compound	space group	system	theory	cell volume per atom [Å³ per atom]	experiment
TiNi9Si2	P4/mmm, tetragonal	-	r²SCAN	10.7	-
Ta3Si2B4	Immm, orthorhombic	NM calculation	GGA-PBE	10.9	-
Ag2BeBr4	I-42m, tetragonal	-	r2SCAN+rVV10	28.1	-
SbTeI	C2/m	-	rev-vdW-DF2	35.5	volume 34.63 Å³/atom (diffraction)
TiCrAs2	P-3m1	-	r²SCAN	17.1	-
BaFeAs2	P21/m, monoclinic	-	GGA-PBE	24.0	-
Na2MnPdF6	P21/c, monoclinic	-	r2SCAN+U	12.8	-
ordered Ba0.5Ca0.5Cl2	P21/m, monoclinic	-	r2SCAN+rVV10	26.3	-
Mg2P2Se6	R-3, rhombohedral	-	r²SCAN	25.1	volume 23.91 Å³/atom (diffraction)
pyrite-type PbO2	Pa-3, cubic	-	GGA-PBE	13.5	PbO2 (P42/mnm): volume 13.88 Å³/atom (diffraction)
VTcCl4F2	C2/m	-	r2SCAN+U	21.0	-
RbKSiF6	F-43m, cubic	-	r²SCAN	15.5	-
CuSbS2	Pnma	-	HSE06+D3	19.7	volume 20.69 Å³/atom (diffraction)
Ba2InO3Br	P4/nmm	-	r2SCAN+rVV10	19.9	-
Ba3CdTa2O9	P-3m1, trigonal	-	HSE	14.5	-
Li3N	Pm-3m, cubic	-	r²SCAN	14.4	Li3N (P6/mmm): volume 11.36 Å³/atom (diffraction)
Cs2SnAs2	Ibam, orthorhombic	-	r2SCAN+rVV10	39.3	volume 39.40 Å³/atom (diffraction)
HgBr2	Pnma	-	r2SCAN+rVV10	31.1	HgBr2 (Cmc21): volume 32.73 Å³/atom (diffraction)
Zr3Mo2Si3	P63/mcm	-	r²SCAN	17.0	-
BaNi2S3	Cmcm	-	r²SCAN	20.4	-
Li4GeO4	Cmcm, orthorhombic	-	r²SCAN	9.5	volume 9.60 Å³/atom (diffraction)
PbBi2O4	P-1, triclinic	-	r2SCAN+rVV10	18.9	-
Nb9Se	P4/mmm, tetragonal	-	r2SCAN+rVV10	17.7	-
Ag2Pd3Se4	P21/c	-	r2SCAN+rVV10	19.1	-
NCl5	R3m, rhombohedral	-	r2SCAN+D4	25.7	-
Cs2TlVS4	I-42m, tetragonal	-	GGA-PBE	34.0	-
YFe2GeSi	I4mm, tetragonal	-	r²SCAN	16.1	-
Ba5(O2)4(OH)2	P1, triclinic	-	r²SCAN	15.7	-
Ba2SrFe2O6	I4/mmm, tetragonal	-	r²SCAN	14.8	-
Cr3Ir4O14	P42/mnm	-	r2SCAN+U	10.3	-
Cr3O2F4	P21/c, monoclinic	-	r2SCAN+U	11.2	-
defect pyrochlore KTaO3	-	-	r²SCAN	14.8	KTaO3 (Pm-3m): volume 12.69 Å³/atom (298 K, diffraction)